Simulation summary

Calculations on InN with DFT-LDA (remark: doubtful) yield a stiffness matrix element C44 of 48.68 GPa, an isotropic Poisson ratio (VRH) of 0.329, a HV (empirical estimate) of 8.398 GPa, a longitudinal sound velocity vl (polycrystalline) of 5.586 km/s, a transverse elastic wave velocity in the polycrystal of 2.818 km/s and a θD from elastic constants of 379.1 K. In experiments on it, the nanoindentation hardness is 8.8 GPa (295 K, nanoindentation on the basal faces) and the Debye temperature is 674 K (300 K). In experiments on InN (P63mc), the C44 is 55 GPa (film, grazing-incidence inelastic x-ray scattering).
Calculations on hexagonal TiSi2C3 (P63mc) with PET-MAD-S 1.6 (machine-learned potential) yield a stiffness matrix element C44 of 81.34 GPa, an isotropic Poisson ratio (VRH) of 0.236, a longitudinal sound velocity vl (polycrystalline) of 10.11 km/s, a transverse elastic wave velocity in the polycrystal of 5.943 km/s and a θD from elastic constants of 875.8 K.
With MACE-MPA-0 (machine-learned potential), we obtain for rhombohedral Li2SbNbO6 (R-3) a stiffness matrix element C44 of 102.4 GPa, an isotropic Poisson ratio (VRH) of 0.218, a longitudinal sound velocity vl (polycrystalline) of 7.201 km/s, a transverse elastic wave velocity in the polycrystal of 4.323 km/s and a θD from elastic constants of 640.2 K.
With SevenNet-0 (machine-learned potential), we obtain for rhombohedral Li2TaSbO6 (R3) a stiffness matrix element C44 of 106.0 GPa, an isotropic Poisson ratio (VRH) of 0.220, a longitudinal sound velocity vl (polycrystalline) of 6.255 km/s, a transverse elastic wave velocity in the polycrystal of 3.746 km/s and a θD from elastic constants of 558.6 K.
With MACE-MPA-0 (machine-learned potential), we obtain for trigonal Co5Pd (P-3m1) a stiffness matrix element C44 of 60.96 GPa, an isotropic Poisson ratio (VRH) of 0.316, a longitudinal sound velocity vl (polycrystalline) of 5.581 km/s, a transverse elastic wave velocity in the polycrystal of 2.896 km/s and a θD from elastic constants of 423.8 K.
With PET-MAD-S 1.6+D3(BJ) (machine-learned potential), we obtain for trigonal Al4Se3S (P3m1) a stiffness matrix element C44 of 7.38 GPa.
With MACE-MPA-0 (machine-learned potential), we obtain for GeNbO4 (R-3m) a stiffness matrix element C44 of 125.8 GPa, an isotropic Poisson ratio (VRH) of 0.333, a longitudinal sound velocity vl (polycrystalline) of 7.153 km/s, a transverse elastic wave velocity in the polycrystal of 3.581 km/s and a θD from elastic constants of 543.9 K.
Calculations on trigonal In2Ga2Se3Te (P3m1) with PET-OMAD-S+D3(BJ) (machine-learned potential) yield a stiffness matrix element C44 of 12.37 GPa.
Calculations on Ga4PAs2Sb (R3m) with SevenNet-l3i5 (machine-learned potential) yield a stiffness matrix element C44 of 26.44 GPa.
With DFT (PBEsol), we obtain for wurtzite HgTe a stiffness matrix element C44 of 11.04 GPa, an isotropic Poisson ratio (VRH) of 0.359, a longitudinal sound velocity vl (polycrystalline) of 2.773 km/s, a transverse elastic wave velocity in the polycrystal of 1.301 km/s and a θD from elastic constants of 133.6 K. Experiment gives HgTe (F-43m) a Poisson's ratio of 0.344 (isotropic average of measured elastic constants) and a longitudinal speed of sound of 2.76 km/s (298 K). Experiment gives HgTe (sphalerite, F-43m) a Debye temperature of 141 K.
With PET-OMAD-S (machine-learned potential), we obtain for trigonal HgZn3S2Se2 (P3m1) a stiffness matrix element C44 of 22.83 GPa.
With PET-OMAD-S (machine-learned potential), we obtain for trigonal Cd6S3Se2Te (P31m) a stiffness matrix element C44 of 12.55 GPa.